First-principles data

tetragonal lithium iron arsenide (LiFeAs) (P4/nmm, tetragonal) / r2SCAN meta-GGA / calculated density: 4.84 g/cm^3 / energy above the lowest-energy combination of other phases: -11 meV atom⁻¹ / atomisation energy per atom: 3.53 eV/atom / DOS(E<sub>F</sub>): 0.08 per eV per atom
tetragonal YBeSi (I4<sub>1</sub>md, tetragonal) / r2SCAN meta-GGA / net magnetic moment μ: 0.00 μB/atom
monoclinic holmium orthocobaltite (HoCoO<sub>3</sub>) (P2<sub>1</sub>/m, monoclinic), temperature: 300 / Boltzmann equation in PET-OMat, on a structure that the potential relaxed and DFT didn't / wave-like tunneling fraction of κ<sub>L</sub> at 300 K from the Boltzmann transport equation with a machine learning potential: 2.99 % / τ<sub>4ph</sub>⁻¹/τ<sub>tot</sub>⁻¹ for heat-carrying phonons at T = 300 K (machine-learned potential, Boltzmann equation): 3.9 % / MFP below which phonons contribute 50% of κ<sub>lat</sub> at 300 K (ML potential, BTE): 24.5 nm / κ<sub>lat</sub> (a axis, 300 K, MLIP-BTE): 21.09 W/m·K / κ<sub>L</sub> along b at 300 K (BTE, MLIP): 22.32 W/m·K / κ<sub>ph</sub> ∥ c (300 K, BTE, ML potential): 6.16 W/m·K
hexagonal TiMoC<sub>2</sub> (P6<sub>3</sub>/mmc, hexagonal) / r2SCAN meta-GGA / calculated VBM–CBM gap: 0.00 eV
Ag2HgSiSe3S (Cm) / r2SCAN+rVV10 / cell volume per atom: 24.2 Å³/atom
monoclinic Tl<sub>2</sub>Ta<sub>4</sub>O<sub>11</sub> (C2/c, monoclinic) / r2SCAN meta-GGA / net magnetic moment μ: 0.00 μB/atom
θ-CuGa<sub>2</sub> (P4/mmm, tetragonal) / r2SCAN meta-GGA / cell volume per atom: 15.2 Å³/atom [experiment: volume 15.59 Å³/atom (diffraction)]
orthorhombic dicopper trioxide (Cu<sub>2</sub>O<sub>3</sub>) (Fdd2, orthorhombic), (3 1 0) face / r2SCAN meta-GGA / surface energy per unit area: 0.96 J/m^2
tetragonal MgGa<sub>2</sub>GeSb<sub>4</sub> (I-42m, tetragonal) / r2SCAN+rVV10 / E<sub>f</sub>: -0.15 eV/atom
Zn2AuAlSe4 (I-42m), carriers: electrons / a model fitted to full electron-phonon transport (PBEsol, on bands fitted to HSE06's) / n-type PF_max (averaged over directions, model fitted to full electron-phonon matrix elements): 6.0 μW/(cm K²)
tetragonal Ag<sub>2</sub>CdSiS<sub>4</sub> (I-42m, tetragonal) / r2SCAN meta-GGA / cell volume per atom: 22.3 Å³/atom
orthorhombic ZnAl<sub>2</sub>SnAs<sub>4</sub> (Pmn2<sub>1</sub>, orthorhombic) / r2SCAN meta-GGA / net magnetic moment μ: 0.00 μB/atom
orthorhombic Al<sub>2</sub>CrN<sub>3</sub> (Cmc2<sub>1</sub>, orthorhombic) / DFT (PBEsol) / E<sub>f</sub>: -0.93 eV/atom
orthorhombic K<sub>2</sub>CdGeSe<sub>2</sub>S<sub>2</sub> (Fmm2, orthorhombic) / r2SCANh / calculated direct band gap: 3.23 eV / calculated E<sub>gap</sub> with SO coupling: 3.10 eV / calculated density: 3.84 g/cm^3 / energy above the lowest-energy combination of other phases: 14 meV atom⁻¹
rhombohedral Sn<sub>2</sub>AsTe (R-3m, rhombohedral) / r2SCAN+rVV10 / E<sub>f</sub>: -0.15 eV/atom
tetragonal BaZn<sub>2</sub>N<sub>2</sub> (I4<sub>1</sub>/amd, tetragonal) / r2SCAN meta-GGA / modulus of rigidity (G): 26 GPa / E: 69 GPa